Calculated properties

rhombohedral Ga7P2Bi3Sb2 (R3m, rhombohedral) | DFT (r2SCAN) | mean atomic volume: 27.6 Å^3/atom
orthorhombic PtGeSi (Imm2, orthorhombic) | vdW-DF-cx | mean atomic volume: 16.2 Å^3/atom
monoclinic TaNbAsP (Pc, monoclinic), +1% biaxial strain in the (010) plane | DFT (PBEsol) | mean atomic volume: 16.6 Å^3/atom
Ni3Sn (I4/mmm) | AM05 | mean atomic volume: 12.4 Å^3/atom [experiment: Ni3Sn (Fm-3m): volume = 13.37 Å³/atom (diffraction)]
AlBN2 (P-4m2) | PET-OMat-S (machine-learned potential) | mean atomic volume: 8.2 Å^3/atom
InTi3Ag2 (P4/mmm) | SevenNet-0 (machine-learned potential) | mean atomic volume: 18.3 Å^3/atom
cubic Cu3HgAl8 (Pm-3m, cubic) | PET-OMat-S (machine-learned potential) | mean atomic volume: 17.1 Å^3/atom
orthorhombic MnAlSn (Pnma, orthorhombic) | hybrid DFT (HSE06) | mean atomic volume: 15.1 Å^3/atom